Simulation summary

HSE06 predicts that RuPdNi2 (P4/mmm) (at the lattice parameters of MnPdNi2) (remark: doubtful: it relaxed to a cell whose proportions differ from the given one's by over 8%; without LO-TO splitting) has a top zone-centre optical mode of 256 cm-1.
MACE-MPA-0 (machine-learned potential) predicts that MgCu4Zn2Ga (P4/mmm) (remark: without LO-TO splitting) has a top zone-centre optical mode of 274 cm-1.
r²SCAN+D3(BJ) gives In2Te5 (C2/m) (+0.75% uniaxial strain along [010]) (remark: without LO-TO splitting) a top zone-centre optical mode of 202 cm-1.
HSE06 gives Ti3C2P (P6_3/mmc) (remark: without LO-TO splitting) a top zone-centre optical mode of 674 cm-1.
Experiment gives In0.8Ga0.2As (alloy, F-43m) a highest zone-centre phonon of 250 cm⁻¹ (far-infrared reflectivity). PBEsol gives ordered In0.8Ga0.2As (Imm2) (remark: without LO-TO splitting) a top zone-centre optical mode of 242 cm-1.
PET-OMAD-S (machine-learned potential) gives silver zinc tin sulfide (I-42m) (remark: without LO-TO splitting) a top zone-centre optical mode of 330 cm-1.
PET-OMat-S (machine-learned potential) predicts that Cd4SSe3 (R3m) (+1% biaxial strain in the (0001) plane) (remark: without LO-TO splitting) has a top zone-centre optical mode of 254 cm-1.
PBEsol gives MgHgGe2As4 (I-4) (uniaxial [001] strain of +2.4%, laterally clamped) (remark: without LO-TO splitting) a top zone-centre optical mode of 281 cm-1.
PBEsol predicts that IrAlF6 (R-3) (remark: without LO-TO splitting) has a top zone-centre optical mode of 658 cm-1.
r²SCAN predicts that HfSi3CGe3 (R3m) (remark: without LO-TO splitting) has a top zone-centre optical mode of 688 cm-1.
r²SCAN gives Nb4B2SnTe (P-6m2) (remark: without LO-TO splitting) a top zone-centre optical mode of 619 cm-1.
r²SCAN gives Na2PdO2 (R-3m) (remark: without LO-TO splitting) a top zone-centre optical mode of 385 cm-1.
PBEsol predicts that ordered Ge0.5Si0.5O2 (Cmmm) (under biaxial strain of -2% in the (001) plane) (remark: without LO-TO splitting) has a top zone-centre optical mode of 914 cm-1.
PBEsol gives Sc4SbTe4 (C2/m) (-3% uniaxial strain along [001]) (remark: without LO-TO splitting) a top zone-centre optical mode of 237 cm-1.
HSE06 predicts that Ca2HfZrP4 (P2/m) (at the lattice parameters of Sr2HfZrP4) (remark: without LO-TO splitting) has a top zone-centre optical mode of 312 cm-1.
In experiments on unstrained CuGaO2 (rhombohedral delafossite, R-3m), the highest zone-centre phonon is 729 cm⁻¹ (Raman spectroscopy). PET-OMat-S+D3(BJ) (machine-learned potential) predicts that delafossite copper gallium oxide (biaxially strained by +1% in the (10-10) plane, cell otherwise fixed) (remark: without LO-TO splitting) has a top zone-centre optical mode of 670 cm-1.